First-principles data

[PBEsol] La-Co compound LaCo (space group Cmcm, no. 63): volume per atom = 21 Å^3/atom
[r²SCAN] cesium lithium titanium chloride (Cs₂LiTiCl₆) (space group P3̄m1, no. 164): volume per atom = 28 Å^3/atom
[MACE-MPA-0 (machine-learned potential)] scandium titanium bismuth antimonide (Sc₂Ti₂BiSb) (space group Cmmm, no. 65): volume per atom = 22 Å^3/atom
[r²SCAN] calcium titanium oxide (Ca₃Ti₂O₇) (space group Cmc2₁, no. 36), at 20 GPa: volume per atom = 11 Å^3/atom
[MACE-MPA-0 (machine-learned potential)] Bi₂GaIn₃P₂ (space group Amm2, no. 38): volume per atom = 31 Å^3/atom
[revTPSS] Sr2RuS4 (space group I4/mmm), at 1 GPa: volume per atom = 22 Å^3/atom
[HSE06] RbGeCl3 (space group Pmn21): volume per atom = 31 Å^3/atom; vs expt.: RbGeCl3 (P21/m): volume = 30.86 Å³/atom (diffraction)
[PBEsol] beryllium iron silicide (BeFe₂Si) (space group P4/mmm, no. 123): volume per atom = 9 Å^3/atom
[SevenNet-0+D3(BJ) (machine-learned potential)] InHO (space group P-1): volume per atom = 15 Å^3/atom
[r²SCAN] Be3Zn4S5Se2 (space group R3m): volume per atom = 18 Å^3/atom
[r²SCAN] LuV2O6 (space group C2/m): volume per atom = 14 Å^3/atom
[PBEsol] Ti-Mo-Co compound TiMoCo₆ (space group P6̄m2, no. 187): volume per atom = 11 Å^3/atom
[PBEsol] BaMnO₆SrZr (space group F4̄3m, no. 216), spins parallel: volume per atom = 13 Å^3/atom
[r2SCAN+SOC] strontium zinc yttrium telluride (SrZn₂YTe₄) (space group P2/m, no. 10): volume per atom = 30 Å^3/atom
[PBEsol] Ru-Cu compound Ru₃Cu₂ (space group R3̄m, no. 166): volume per atom = 13 Å^3/atom
[HSE06] Ba-Ir-Al compound Ba₂IrAl (space group R3m, no. 160): volume per atom = 37 Å^3/atom